Computed values

formula & symmetry & method & remark & result & lab value \\
\hline
CoSb2O6 (cobalt antimonate) & P42/mnm, tetragonal & RPBE & - & lattice constant a 4.776 Å; lattice constant c 9.512 Å & a = 4.65, c = 9.276 Å (trirutile) \\
Sb2O5 & C2/c & r2SCAN & - & formation energy -1.43 eV/atom & formation enthalpy -232 kcal/mol (298 K) \\
AuCu3-type LuPd3 & - & HSE06 & - & volume 16.8 Å³/atom & volume 16.43 Å³/atom (diffraction) \\
Cr3B4 & Immm, orthorhombic & revPBE+D3 & - & lattice constant a 2.905 Å; lattice constant b 2.872 Å; lattice constant c 12.869 Å & a = 2.949, b = 2.992 Å (powder, X-ray diffraction, on the paper's own axes) \\
Yb2CdS4 & Fd-3m, cubic & rVV10 & - & lattice constant a 11.213 Å & a = 11.04 Å (spinel) \\
sodalite-type Ca4Al6WO16 & I-43m, cubic & HSE06+D3 & D3 may have made this false & lattice constant a 9.299 Å & a = 9.29 Å (diffraction) \\
perovskite gadolinium scandate & - & LDA & - & static dielectric constant 26.4 & static permittivity 21 (orthorhombic perovskite, single crystal, 298 K) \\
CrC6O6 & Pnma & RPBE & it relaxed far from the starting structure & lattice constant a 13.217 Å; lattice constant b 12.301 Å; lattice constant c 7.079 Å & a = 11.769, b = 11.092, c = 6.332 Å (diffraction, on the paper's own axes) \\
rock-salt lanthanum monotelluride & Fm-3m, cubic & LDA & - & isotropic shear modulus 24.9 GPa; isotropic Young's modulus 66.4 GPa; isotropic Poisson's ratio 0.333; elastic constant C11 173 GPa; elastic constant C12 13.0 GPa; elastic constant C13 13.0 GPa & - \\
BaLa2In2Se7 & Pbam, orthorhombic & SCAN & - & theoretical band gap 1.16 eV & - \\
Fe3Si & Fm-3m & rev-vdW-DF2 & - & longitudinal speed of sound 6.94 km/s; transverse speed of sound 3.69 km/s; Debye temperature 546 K & Debye temperature 501 K (from elastic constants at 0 K) \\
Ti2CS MAX phase & - & revPBE & - & elastic constant C33 341 GPa; elastic constant C44 150 GPa; elastic constant C66 114 GPa & - \\
VMoO5 (vanadyl molybdate) & P4/n, tetragonal & revPBE & - & formation energy -2.06 eV/atom & - \\
chalcopyrite manganese germanium diarsenide & - & LAK & in its own antiferromagnetic order & net magnetic moment 0.00 μB/atom & - \\
bytízite (Cu3SbSe3) & - & vdW-DF-cx & - & lattice constant a 7.981 Å; lattice constant b 10.528 Å; lattice constant c 6.707 Å & a = 7.981, b = 10.604, c = 6.834 Å (powder, X-ray diffraction, on the paper's own axes) \\
ScSI & Pmmn, orthorhombic & LDA & - & volume 27.4 Å³/atom & - \\